compound & symmetry & system & experiment & theory & remark & volume [Å³ per atom] \\
\hline
monoclinic AlGa$_2$P$_2$As & Cm, monoclinic & -0.8% uniaxial strain along [100] & - & GFN1-xTB (tight binding) & - & 22.3 \\
monoclinic CdNaCsO$_2$ & C2/m, monoclinic & - & - & MACE-MPA-0 (machine-learned potential) & - & 20.1 \\
Y6BiO12 & R-3 & -3% biaxial strain in the (11-20) plane & - & DFT (PBEsol) & - & 13.3 \\
orthorhombic NbTa$_2$Si & Ama2, orthorhombic & - & - & PET-MAD-S 1.6 (machine-learned potential) & - & 16.7 \\
rhombohedral ordered Cd$_{0.2}$Hg$_{0.8}$Se$_{0.4}$Te$_{0.6}$ & R3m, rhombohedral & - & - & GAM & - & 36.6 \\
monoclinic PbCs$_2$Br$_4$ & C2/m, monoclinic & -1% biaxial strain in the (010) plane & - & DFT (PBEsol) & - & 38.1 \\
CoSnCl5F & P1 & at 1 GPa & - & r2SCAN+rVV10 & - & 20.4 \\
HfO2 & Pmn21 & - & HfO2 (P21/c): volume 11.53 Å³/atom (diffraction) & r2SCAN meta-GGA & - & 11.1 \\
hexagonal InCuSc & P6$_3$/mmc, hexagonal & - & - & vdW-DF-C09 & - & 18.1 \\
tetragonal Zn$_2$PSe$_4$ & I$\bar{4}$2m, tetragonal & - & - & DFT (PBEsol) & - & 22.8 \\
cubic InCu$_2$ & Fd$\bar{3}$m, cubic & - & - & optB88-vdW & - & 15.3 \\
rhombohedral YLiS$_2$ & R3m, rhombohedral & - & - & r2SCAN meta-GGA & - & 21.4 \\
rhombohedral AgKF$_2$ & R$\bar{3}$m, rhombohedral & - & - & vdW-DF2 & - & 22.5 \\
Rb2ScCl5 & P4/mmm & - & - & r2SCAN+D3(BJ)-ATM+SOC & - & 31.9 \\
orthorhombic In$_2$AlAg & Amm2, orthorhombic & - & - & r2SCAN+SOC & - & 21.9 \\
rhombohedral Al$_4$InN$_2$P$_3$ & R3m, rhombohedral & - & - & vdW-DF3-opt2 & - & 17.4 \\
cubic ordered TiPtSn$_{0.25}$Si$_{0.75}$ & P$\bar{4}$3m, cubic & - & - & PET-OMAD-S (machine-learned potential) & - & 17.3 \\
HgSnN2 & I-42d & - & - & PBEsol+SOC & - & 15.8 \\
iridium & - & - & volume 14.15 Å³/atom (diffraction) & GFN1-xTB (tight binding) & - & 15.2 \\
MgRhPtAl & F-43m & - & - & r2SCAN meta-GGA & - & 14.2 \\
orthorhombic SnAlZn$_2$Ba & Fmm2, orthorhombic & - & - & DFT (PBEsol) & - & 23.3 \\
orthorhombic ordered CdS$_{0.5}$Te$_{0.5}$ & Pmn2$_1$, orthorhombic & at 0.5 GPa & - & r2SCAN+D3(BJ)+SOC & - & 29.1 \\
TiNiSi & P-62m & - & TiNiSi (Pnma): volume 13.19 Å³/atom (diffraction) & DFT (PBEsol) & - & 12.8 \\
cubic GaFe$_7$ & Fm$\bar{3}$m, cubic & - & - & DFT (PBEsol) & doubtful: the cell isn't fully relaxed & 10.9 \\
hexagonal Al$_5$Mn & P$\bar{6}$2m, hexagonal & +0.5% biaxial strain in the (0001) plane & - & SCAN & - & 14.1 \\
orthorhombic InTiHf$_3$ & Imm2, orthorhombic & +2% uniaxial strain along [100] & - & HSE06 hybrid DFT & - & 21.4 \\
tetragonal ordered K$_{0.5}$Rb$_{1.5}$PtH$_2$ & P$\bar{4}$m2, tetragonal & -2.4% uniaxial strain along [100] & - & WC & - & 25.0 \\
orthorhombic Zr$_2$InScO$_4$ & Cmmm, orthorhombic & - & - & MACE-MPA-0 (machine-learned potential) & - & 13.3 \\
IrCo & Fddd & - & - & HISS & - & 13.4 \\
triclinic ordered AgZnAl$_{0.5}$Ga$_{0.5}$Te$_3$ & P1, triclinic & at 3 GPa & - & r2SCAN meta-GGA & - & 28.4 \\
tetragonal PbBaF$_4$ & P4/mmm, tetragonal & - & - & DFT (PBEsol) & - & 18.2 \\
orthorhombic ordered Sc$_{0.25}$In$_{0.5}$Ga$_{0.25}$N & Pmm2, orthorhombic & - & - & MS-PBEl & - & 11.8 \\